formula & space group & system & theory & remark & result & experiment \\
\hline
fluorite-type cobalt disilicide & - & - & r²SCAN+rVV10 & - & lowest optical-branch frequency at the BZ center (negative for an imaginary mode) 344.0 1/cm & - \\
MgZnSSe & No. 25 & -1% uniaxial strain along [001] & PET-OMat-S (machine-learned potential) & - & cell volume per atom 23 Å³/atom & - \\
TaPO5 & No. 15 & -2.4% biaxial strain in the (100) plane & GGA-PBEsol & - & elastic strain energy 10.23 meV atom⁻¹; ⟨σ_∥⟩ (tension positive) -5.030 GPa & - \\
NiO2 & - & sheet, +1.5% biaxial strain in its plane & GGA-PBEsol & - & IP 8.0 eV & - \\
YCrAsS & No. 129 & on the lattice of LaCrAsS & GGA-PBE & - & electronic density of states near the Fermi level (within about 0.2 eV) 0.252 states/eV per atom; highest spin moment of any atom 3.029 μB & - \\
HfMoN2 & No. 187 & - & GGA-PBE & - & electronic density of states near the Fermi level (within about 0.2 eV) 0.424 states/eV per atom; mean Fermi velocity ⟨v_F⟩ 4.566 10⁵ m/s & - \\
GeSi5N8 & No. 6 & - & GGA-PBE & - & cell volume per atom 11 Å³/atom & - \\
KIn2CP & P4mm & -1.5% biaxial strain in the (110) plane & r2SCAN meta-GGA & - & a 4.283 Å; lattice parameter c 6.800 Å; crystal density 4.151 g cm⁻³; ⟨d_NN⟩ 2.483 Å; minimum distance from P to its nearest neighbors 2.697 Å; longest P–X distance (X = first-shell neighbor) 2.697 Å & - \\
Pb3Sn2O7 & No. 139 & - & GGA-PBEsol & - & crystal density 9.314 g cm⁻³; ⟨d_NN⟩ 2.170 Å; a 4.080 Å; lattice parameter c 20.80 Å; mean bond length between the Sn site and its 6 nearest neighbours 2.045 Å & - \\
Bi2S3 & Pnma & - & PET-MAD-S 1.6+D3(BJ) (machine-learned potential) & - & cell volume per atom 25 Å³/atom & volume = 25.11 Å³/atom (diffraction) \\
In4S3Te3 & No. 10 & - & HSE06 hybrid DFT & - & calculated E_gap 0.0 eV & - \\
YScAlN3 & No. 156 & - & WC & doubtful: it includes the strain energy of another functional's geometry & ΔH_f -1.9 eV per atom & - \\
CdZnSeS & No. 25 & -2% biaxial strain in the (001) plane & LDA+U & - & cell volume per atom 22 Å³/atom & - \\
SiGe & No. 8 & - & PET-OMAD-S (machine-learned potential) & - & Hill shear modulus 46.33 GPa; VRH Young's modulus 115.5 GPa & - \\
RuCo2NiSi8 & C2/m & -1% biaxial strain in the (100) plane & PET-OMat-S (machine-learned potential) & - & cell volume per atom 14 Å³/atom & - \\
strontium titanate (SrTiO3) & No. 99 & - & SevenNet-l3i5+D3(BJ) (machine-learned potential) & without LO-TO splitting & top zone-centre optical mode 533 1/cm & SrTiO3 (cubic perovskite, Pm-3m): highest zone-centre phonon = 546 cm⁻¹ (earlier experimental reports) \\